{"formula": "Mn2P", "sg": "P-62m", "case": "spins ferromagnetic", "xc": "revTPSS", "net spin moment [μB/atom]": 1.16}
{"formula": "MnFe7", "sg": "P2/m, no. 10", "case": "+1% (001) biaxial strain", "xc": "LDA", "net spin moment [μB/atom]": 1.98}
{"formula": "Fe6PdSn4", "sg": "R-3m, no. 166", "xc": "PBE", "net spin moment [μB/atom]": 1.09}
{"formula": "Mn3SeO6", "sg": "R3, no. 146", "xc": "RPBE", "net spin moment [μB/atom]": 0.70}
{"formula": "CrN", "sg": "I4/mmm, no. 139", "case": "external pressure of 2.5 GPa", "xc": "HSE06", "net spin moment [μB/atom]": 0.00}
{"formula": "Ca3Ru2O7", "sg": "I4/mmm, no. 139", "xc": "PBE", "net spin moment [μB/atom]": 0.33}
{"formula": "fct PtFe", "case": "-4.5% (110) biaxial strain", "xc": "PBE", "remark": "not the ground state", "net spin moment [μB/atom]": 0.00, "observed": "unstrained PtFe (P4/mmm): net moment 1.7 μB/atom"}
{"formula": "MnCoSe", "sg": "F-43m", "xc": "PBEsol", "net spin moment [μB/atom]": 1.33}